compound	symmetry	system	theory	remark	cell volume per atom [Å³ per atom]	experiment
zinc-blende GaSb	F-43m	at 4 GPa	PET-OMat-S+D3(BJ) (machine-learned potential)	-	26.9	-
Li2MnF5	#15	-	CHGNet 0.3.0 (machine-learned potential)	not the ground state	11.2	volume = 10.62 Å³/atom (diffraction)
Ag5In3Sb4	#25	-	PET-OMat-S (machine-learned potential)	-	24.6	-
Ag2In3	#12	under an applied pressure of 0.5 GPa	vdW-DF-C09	-	21.2	-
SrGa2	#191	-	SevenNet-0 (machine-learned potential)	-	26.4	-
Bi	#229	-	SevenNet-l3i5 (machine-learned potential)	-	31.6	Bi (R-3m): volume = 35.38 Å³/atom (diffraction)
Ni2Sn	#194	-	PBEsol	-	13.5	-
CaTiO2S	#156	-	MACE-MPA-0 (machine-learned potential)	-	14.2	-
MnP-type NiGe	-	-2.4% (001) biaxial strain	PBE	-	13.7	unstrained NiGe (Pnma): volume = 13.40 Å³/atom (diffraction)
β-BeO	-	-	PBEsol	-	7.2	volume = 6.97 Å³/atom (diffraction)
Cd4Zn2S3Se3	#156	+1.5% (0001) biaxial strain	PBE	-	26.4	-
ordered In0.5Al1.5O3	#8	-	MACE-MPA-0+D3(BJ) (machine-learned potential)	-	10.9	-
TlGaSeTe	#187	-	PET-OMat-S+D3(BJ) (machine-learned potential)	-	30.3	-
CuMnZr2F11	#12	-	PBE+U	-	15.0	-
CaCdO2	#123	-	LAK	doubtful	13.9	-
Co4GeSi3	R3	-	SCAN	-	10.8	-
ordered Cd0.5Zn0.5S	#160	-	PBE	-	23.1	-
cinnabar-type HgSe	-	+1.5% (10-10) biaxial strain	MACE-MPA-0 (machine-learned potential)	-	29.2	unstrained HgSe (F-43m): volume = 28.07 Å³/atom (diffraction)
Pb6C5Ge	#25	-	PBEsol	-	20.1	-
Ga3AlB2N6	Amm2	-	vdW-DF-cx	-	12.1	-
IrPtGe2	Pmn21	at 6 GPa	r²SCAN	-	15.4	-
SrAl2SnO6	#155	-	PBE	-	10.8	-
ordered CdSe0.375Te0.625	#6	-3.6% axial strain in the [010] direction	PBE	-	33.6	-
As2STe2	#160	-	revPBE+D3(BJ)	-	23.5	-